Simulation summary

Lu2Ir3Ga [R-3m]; SCAN+rVV10 (remark: doubtful: it includes the strain energy of another functional's geometry); formation energy per atom -0.98 eV/atom
MgAuIn [F-43m]; PBEsol (remark: without LO-TO splitting); top zone-centre optical mode 208 cm⁻¹
aluminium orthovanadate [F-43m], -2% (001) biaxial strain; MS2; calculated VBM–CBM gap 3.64 eV
PbSn4S5 [C2/m]; PET-MAD-S 1.6 (machine-learned potential); bulk modulus B_0 55 GPa
LiScTe2 [R-3m]; rSCAN; calculated E_g (direct) 1.465 eV
TiWRuAl3 [Amm2]; PBEsol; bulk modulus B_0 173 GPa
SrRu2O6 [P-31m], -1.5% (0001) biaxial strain; LDA; calculated VBM–CBM gap 0.00 eV [measured: unstrained SrRu2O6 (P-31m): band gap 0.4 eV (single crystal, 10 K, Ru L3 RIXS)]
Cs2NaInBr4 [P2/m]; LDA (remark: doubtful: it includes the strain energy of another functional's geometry); formation energy per atom -1.60 eV/atom
Cd2Hg2ZnSe5 [Cm], +0.75% biaxial strain in the (001) plane; PBEsol (remark: without LO-TO splitting); top zone-centre optical mode 206 cm⁻¹
Mg3Hg3Zn2O8 [P4mm]; LDA; near-Fermi-level density of states (DOS, window half-width ≈ 0.4 eV) 0.081 states/eV per atom
Zn2SnSe4 [P-42m]; r2SCAN+D3(BJ)-ATM; formation energy per atom -0.64 eV/atom
MoFe3Si2 [P4/mmm]; PBEsol; C33 432.6 GPa; C44 168.7 GPa; Hill-averaged Poisson ratio 0.271; aggregate compressional wave velocity V_P 7.708 km s⁻¹; transverse acoustic velocity v_T in polycrystalline form 4.321 km s⁻¹; elastic Debye temperature θ_D 644.5 K
caesium potassium antimonide [Fm-3m], -3% (001) biaxial strain; BEEF-vdW; calculated VBM–CBM gap 0.87 eV [measured: unstrained CsK2Sb (Fm-3m): band gap 1.0 eV]
MgLaAu2Zn2 [P-3m1]; r²SCAN (remark: without LO-TO splitting); top zone-centre optical mode 215 cm⁻¹
Rb2ZrBr5I [I4mm]; HSE06; average volume per atom 38.0 A^3/atom
TaTi3Co2 [Fmm2]; EAM (force field) (remark: doubtful: it relaxed to a cell whose proportions differ from the given one's by over 8%); Γ-point frequency of the computational cell's topmost phonon branch 335.2 cm⁻¹; excess enthalpy over a mechanical mixture of I4/mcm Ta2Co and I4/mcm Ti2Co 60.84 meV per atom